Calculated properties

With PET-OMat-S (machine-learned potential), we obtain for ordered CdTe0.75S0.25 (Pm-3m, #221) a lowest optical-branch frequency at the BZ center (negative for an imaginary mode) of -85.01 cm^-1.
With WC, we obtain for Nb2MoWPt2Al10 (Fmm2, #42) (P = 10 GPa) a near-Fermi-level density of states (DOS, window half-width ≈ 0.4 eV) of 0.426 states/eV per atom.
Calculations on CdHg4Se5 (I-4) (-3% biaxial strain in the (001) plane) with N12 yield an E_strain of 7.310 meV atom⁻¹ and an average in-plane stress (tensile positive) of -1.312 GPa.
Calculations on a freestanding sheet of BiSbTe3 (uniaxial strain of +1% parallel to the shortest primitive vector) with DFT-PBEsol yield a lattice parameter a of 4.323 Å, a unit-cell parameter b of 7.406 Å, a mean nearest-neighbor separation of 3.009 Å, a thickness between the outermost atoms of 7.406 Å, a shortest Te–neighbor distance in the first coordination shell of 2.926 Å and a longest Te–neighbour distance in the first coordination sphere of 3.201 Å.
With rVV10, we obtain for C18Br6 (Fdd2, #43) (remark: without LO-TO splitting) a highest-frequency Γ mode without LO–TO splitting of 2145 cm^-1.
Calculations on Cu2GeTe3 (Imm2, #44) (+1% uniaxial deformation along [001]) with DFT-r2SCAN yield a longest Ge–neighbour distance in the first coordination sphere of 2.714 Å.
Calculations on wurtzite BeO (P63mc, #186) (+1.8% shear deformation between [11-20] and [1-100]) with DSH yield a calculated bandgap energy of 11.5 eV. In experiments on unstrained BeO (P63mc), the band gap is 10.5 eV.
Calculations on α-cristobalite SiO2 (P41212, #92) (+4.5% shear deformation between [001] and [110]) with PBEsol+D3 yield an electron band mass of 0.61 m₀. In experiments on SiO2 (amorphous), the electron mass is 0.5 m_e (film, tunnelling effective mass, thermally grown thin oxide, Fowler-Nordheim tunnelling).
With N12, we obtain for chalcopyrite ZnSiAs2 an electron band mass of 0.07 m₀.
Calculations on TiSnTaS6 (P3m1, #156) (uniaxial strain ∥ [11-20]: +1%, transverse dimensions constant) with r²SCAN+D3(BJ) yield a near-Fermi-level density of states (DOS, window half-width ≈ 0.2 eV) of 0.311 states/eV per atom, an E_strain of 1.005 meV atom⁻¹ and a uniaxial stress (tension positive) of 1.525 GPa.
With HISS, we obtain for Pt2NiAgCo8 (P2/m, #10) (-2% uniaxial deformation along [010]) a calculated bandgap energy of 0.0 eV.
With DFT-r2SCAN, we obtain for Ta2RhPt (Cmmm, #65) a near-Fermi-level density of states (DOS, window half-width ≈ 0.2 eV) of 0.638 states/eV per atom, an average electron speed at the Fermi level of 6.011 10⁵ m/s, a Voigt–Reuss–Hill shear modulus of 108.1 GPa, a Young's modulus (Voigt–Reuss–Hill average) of 285.1 GPa, a Poisson's ratio (Hill) of 0.319 and a longitudinal sound speed in the polycrystalline material of 4.859 km s⁻¹.
Calculations on ordered AlP0.5As0.5 (R-3m, #166) with PET-OMat-S+D3(BJ) (machine-learned potential) yield an elastic modulus C44 of 31.76 GPa, a Poisson's ratio (Hill) of 0.272, an empirically predicted hardness H_V of 5.777 GPa, a longitudinal sound speed in the polycrystalline material of 6.396 km s⁻¹, a v_t (polycrystal) of 3.579 km s⁻¹ and an elastic Debye temperature θ_D of 421.9 K.
Calculations on Ag2ScGaS4 (I-42m, #121) with MVS (remark: doubtful) yield a hole conductivity effective mass (directional harmonic mean) of 1.306 m₀.
Calculations on Cu4Hg2SnGeSe8 (Amm2, #38) (+1.5% shear deformation between [010] and [100]) with DFT-r2SCAN (remark: doubtful: the differences between the cells may be largely numerical noise or rounding) yield a shortest Se–neighbor distance in the first coordination shell of 2.409 Å.
Calculations on C18H10Cl2O2S2 (P-1, #2) with r²SCANh yield a calculated bandgap energy of 2.0 eV. Measurements on it find an optical gap of 2.08 eV (295 K, optical spectroscopy).